Computed values

CdZnSeTe [R3m], neutral Cd-on-Zn antisite, 28-atom cell; PBE; mean radial shift ⟨Δr⟩ of the defect's first neighbours (negative if inward): 0.150 angstrom; maximum atomic displacement in the host lattice: 0.150 angstrom
orthorhombic ScIn2AlN4 [No. 47]; PBEsol; theoretical VBM–CBM gap: 0.89 eV
monoclinic In2GeSiO7 [No. 8], neutral interstitial Cu atom (Cu_i), 33-atom cell; LDA (remark: doubtful); theoretical largest gap near EF: 0.707 eV
altaite (PbTe), (001)-oriented surface, 9.7 Å film; LAK; theoretical VBM–CBM gap: 1.00 eV [experiment: bulk PbTe (Fm-3m): band gap = 0.3 eV (approximate)]
monoclinic Sb4Se3TeS2 [No. 6]; PBE+D3(BJ); volume: 26.3 Å^3/atom
rhombohedral Ga2TeSe [No. 160]; HSE06@PBE (remark: doubtful: the step to a band edge, which was taken from another method's bands, may not hold here); theoretical VBM–CBM gap: 0.64 eV [experiment: GaTe0.5Se0.5 (alloy, monoclinic, C2/m): band gap = 1.8 eV (nanostructure, photoluminescence)]
trigonal Nb2Mo2S5Se3 [No. 156]; PBE+D3(BJ) (remark: doubtful); D(E) averaged from about 0.4 eV below to about 0.4 eV above EF: 0.383 states/eV per atom
rhombohedral SiC4 [No. 160], neutral vacancy on the C sublattice (V_C) (site 7 of 8), 40-atom cell; PBE (remark: doubtful); net spin magnetisation per cell: 0.376 μ_B; largest atomic spin magnetic moment: 0.125 μ_B